monoclinic Ga$_2$Al$_4$P$_3$As$_3$ (space group Cm), Sb$_{P}$ center (site 3 of 3), 1 out of 6
functional: DD-r2SCANH
calculated widest band gap in the vicinity of the Fermi level: 2.036 eV
calculated ε(lowest unoccupied) − ε(highest occupied): 2.036 eV

calcite-type FeBO3 (space group R-3c), Co substituting for Fe, 1 in 8
functional: hybrid DFT (HSE06)
remark: doubtful: the run may have ended in a false, metastable or unconverged electronic or spin state
calculated widest band gap in the vicinity of the Fermi level: 3.093 eV
calculated ε(lowest unoccupied) − ε(highest occupied): 3.093 eV
net spin magnetization integrated over the cell: 5 μ_B

tetragonal Ba$_3$InSe$_4$Cl (space group I4/mcm)
functional: DD-PBE0
calculated widest band gap in the vicinity of the Fermi level: 3.575 eV
calculated ε(lowest unoccupied) − ε(highest occupied): 3.575 eV

trigonal GeBi$_4$Te$_7$ (space group P$\bar{3}$m1), Ru$_{Ge}$ center, 1 out of 4
functional: r2SCAN+rVV10
calculated widest band gap in the vicinity of the Fermi level: 0.587 eV
calculated ε(lowest unoccupied) − ε(highest occupied): 0.587 eV
experiment: undoped GeBi4Te7 (P-3m1): band gap 0.21 eV (electrical resistivity)

monoclinic ordered CdSe$_{0.2}$Te$_{0.8}$ (space group Cm)
functional: hybrid DFT (HSE06)
calculated widest band gap in the vicinity of the Fermi level: 1.383 eV
calculated ε(lowest unoccupied) − ε(highest occupied): 1.383 eV
experiment: CdSe0.2Te0.8 (alloy, F-43m): band gap 1.43 eV (photoluminescence)

monoclinic ScIn$_2$GaN$_4$ (space group C2/m), Al$_{Ga}$ center, 1 out of 6
functional: hybrid DFT (HSE06)
calculated widest band gap in the vicinity of the Fermi level: 2.065 eV
calculated ε(lowest unoccupied) − ε(highest occupied): 2.065 eV

trigonal MgHgZn$_4$S$_6$ (space group P3m1), neutral Hg$_{Zn}$ center (site 1 of 4), supercell of 36 atoms
functional: hybrid DFT (HSE06)
calculated widest band gap in the vicinity of the Fermi level: 2.014 eV
calculated ε(lowest unoccupied) − ε(highest occupied): 2.014 eV

zinc-blende MgS, neutral S$_{i}$ center, supercell of 54 atoms
functional: evGW@r2SCAN
calculated widest band gap in the vicinity of the Fermi level: 4.698 eV
calculated ε(lowest unoccupied) − ε(highest occupied): 4.698 eV

trigonal SrSbAsO$_6$ (space group P312)
functional: rMGGAC
calculated widest band gap in the vicinity of the Fermi level: 4.274 eV
calculated ε(lowest unoccupied) − ε(highest occupied): 4.274 eV

3C-SiC (space group F$\bar{4}$3m)
functional: DFT (LDA)
calculated widest band gap in the vicinity of the Fermi level: 1.305 eV
calculated ε(lowest unoccupied) − ε(highest occupied): 1.305 eV
experiment: band gap 2.2 eV (3C, bulk)

YSeF (space group P63/mmc)
functional: hybrid DFT (HSE06)
calculated widest band gap in the vicinity of the Fermi level: 2.694 eV
calculated ε(lowest unoccupied) − ε(highest occupied): 2.694 eV

trigonal MgCd$_2$S$_2$Te (space group P3m1), neutral O$_{i}$ center, supercell of 24 atoms
functional: DFT (LDA)
calculated widest band gap in the vicinity of the Fermi level: 0.471 eV
calculated ε(lowest unoccupied) − ε(highest occupied): 0.471 eV

M-type GdTaO$_4$ (space group C2/c), Bi$_{Gd}$ center, 1 out of 4
functional: DD-r2SCANH
calculated widest band gap in the vicinity of the Fermi level: 5.446 eV
calculated ε(lowest unoccupied) − ε(highest occupied): 5.446 eV
net spin magnetization integrated over the cell: 21 μ_B
maximum spin magnetic moment on a single atom: 6.956 μ_B

tetragonal Sr$_2$MnS$_2$F$_2$ (space group P$\bar{4}$m2), Fe$_{Mn}$ center, 1 out of 4
functional: GW (G0W0@r2SCAN)
calculated widest band gap in the vicinity of the Fermi level: 1.856 eV
calculated ε(lowest unoccupied) − ε(highest occupied): 1.783 eV

alpha-cristobalite GeO2 (space group P41212), Ag substituting for Ge, 1 in 8
functional: TM
calculated widest band gap in the vicinity of the Fermi level: 1.701 eV
calculated ε(lowest unoccupied) − ε(highest occupied): 0.000 eV
experiment: undoped GeO2 (rutile, P42/mnm): band gap 4.68 eV

Pb2Sn4SSe5 (space group P1), Cl substituting for Se (site 3 of 5), 1 in 10
functional: hybrid DFT (HSE06)
calculated widest band gap in the vicinity of the Fermi level: 0.620 eV
calculated ε(lowest unoccupied) − ε(highest occupied): 0.000 eV

CaTi2O4-type MgAl$_2$O$_4$, C$_{O}$ center (next to 3 Al), doped with 4.17% carbon
functional: DFT-PBEsol
remark: doubtful
calculated widest band gap in the vicinity of the Fermi level: 2.319 eV

trigonal NaIrS$_2$ (space group P$\bar{3}$m1)
functional: hybrid DFT (HSE06)
calculated widest band gap in the vicinity of the Fermi level: 2.219 eV
calculated ε(lowest unoccupied) − ε(highest occupied): 2.219 eV

Pb6S5Te (space group P-3m1), neutral Pb vacancy (site 2 of 3), 36-atom cell
functional: MVS
calculated widest band gap in the vicinity of the Fermi level: 0.867 eV
calculated ε(lowest unoccupied) − ε(highest occupied): 0.000 eV

wadsleyite-type Zn$_2$SiO$_4$, Ge$_{Si}$ center, 1 out of 4
functional: BLYP
calculated widest band gap in the vicinity of the Fermi level: 2.120 eV
calculated ε(lowest unoccupied) − ε(highest occupied): 2.120 eV
experiment: undoped Zn2SiO4 (willemite, R-3): band gap 5.4 eV

Au2BrI, sheet
functional: rMS-RPBEl
calculated widest band gap in the vicinity of the Fermi level: 1.967 eV
calculated ε(lowest unoccupied) − ε(highest occupied): 1.967 eV

triclinic InNH$_5$OF$_4$ (space group P$\bar{1}$)
functional: hybrid DFT (HSE06)
calculated widest band gap in the vicinity of the Fermi level: 7.109 eV
calculated ε(lowest unoccupied) − ε(highest occupied): 7.109 eV

cubic CaMgRuH$_6$ (space group F$\bar{4}$3m), Sr$_{Mg}$ center, 1 out of 8
functional: DFT-PBEsol
calculated widest band gap in the vicinity of the Fermi level: 2.527 eV
calculated ε(lowest unoccupied) − ε(highest occupied): 2.527 eV

Cs2Cu3SnF12 (space group R-3m)
functional: optB88-vdW
remark: not the ground state; doubtful: the moment doesn't fit the electron count, so bands are partly filled on this k-mesh
calculated widest band gap in the vicinity of the Fermi level: 1.817 eV
calculated ε(lowest unoccupied) − ε(highest occupied): 0.000 eV